{"compound": "YInO3", "space_group": "Pnma", "system": "+0.8% biaxial strain in the (010) plane", "measured": "unstrained YInO3 (P63cm): volume 13.86 Å³/atom (diffraction)", "method": "DFT-r2SCAN", "volume [Å³/atom]": 13.0}
{"compound": "ordered Mg0.5Cd0.5SiP2", "space_group": "I-4, No. 82", "system": "-1.2% biaxial strain in the (001) plane", "method": "PET-MAD-S 1.6 (machine-learned potential)", "volume [Å³/atom]": 20.9}